r2SCAN+SOC predicts that GaAl4As3Bi2 (R3m) (remark: doubtful: it includes the strain energy of another functional's geometry) has an E$_{form}$ of -0.28 eV per atom.

vdW-DF-cx predicts that RbVTe$_3$ (C222$_1$, No. 20) has a DOS within ~0.2 eV of E$_F$ of 0.273 states/eV per atom.

DFT-PBEsol predicts that zinc-blende aluminum arsenide (F$\bar{4}$3m, No. 216) ([001]–[110] shear strain: +2.4%) has a strain energy of 2.119 meV atom⁻¹ and a shear component of the stress tensor of 1.235 GPa.

DFT-PBEsol gives LaCO3F (P-62m) (+3.6% shear strain between [0001] and [11-20]) a strain energy of 1.783 meV atom⁻¹ and a shear component of the stress tensor of 1.294 GPa.

DFT (LDA) gives Zn$_4$S$_2$SeTe (I$\bar{4}$, No. 82) a calculated minimum direct band gap of 1.429 eV.

SevenNet-0 (machine-learned potential) gives Tl$_3$CO$_3$F (P6$_3$/m, No. 176) an E$_{form}$ of -1.33 eV per atom.

DFT (r2SCAN) predicts that HgGa$_2$S$_2$Se$_2$ (C2, No. 5) ([100]–[010] shear strain: +3%) has a lowest q = 0 optical phonon frequency ν$_{opt}$ (minus sign if imaginary) of 47.22 1/cm, an average high-frequency dielectric constant of 6.790 and a direction-averaged n(0) of 2.606.

DFT (r2SCAN) gives monoclinic cobalt diarsenide (ε_[010] = -0.5%, uniaxial) a unit cell dimension a of 5.891 Å, a cell length b of 5.817 Å, a c lattice constant of 5.943 Å, a crystallographic density D$_x$ of 7.563 g/cm^3, a mean nearest-neighbor separation of 2.323 Å and a minimum distance from Co to its nearest neighbors of 2.299 Å. Experiment gives CoAs2 (P21/c) a = 5.911, b = 5.868, c = 5.959 Å (powder, on the paper's own axes). Experiment gives unstrained CoAs2 (P21/c) a density of 7.2 g/cm³.

rVV10 gives Ti$_3$S$_5$O (P31m, No. 157) a m$_h$* (harmonic average over directions) of 0.404 m_e, a VRH shear modulus G of 24.35 GPa, a Young's modulus (Voigt–Reuss–Hill average) of 61.08 GPa, a highest Γ-point phonon frequency of the simulation cell of 446.5 1/cm and a Poisson's ratio from the Hill-averaged bulk and shear moduli of 0.254.

rev-vdW-DF2 gives SiTe (Cmc21) (remark: without LO-TO splitting) a highest phonon wavenumber at q = 0 (without LO–TO splitting) of 497 1/cm.

DFT (r2SCAN) gives ordered Si$_{0.5}$Ge$_{0.5}$ (P2$_1$, No. 4) (-3% [100] uniaxial strain, lateral dimensions fixed) a lowest q = 0 optical phonon frequency ν$_{opt}$ (minus sign if imaginary) of 73.85 1/cm, an average high-frequency dielectric constant of 21.46 and a direction-averaged n(0) of 4.633.

MS-PBEl predicts that ordered Zr$_{0.5}$Ti$_{0.5}$Si (P2$_1$/m, No. 11) has a cell volume per atom of 16.4 Å^3/atom.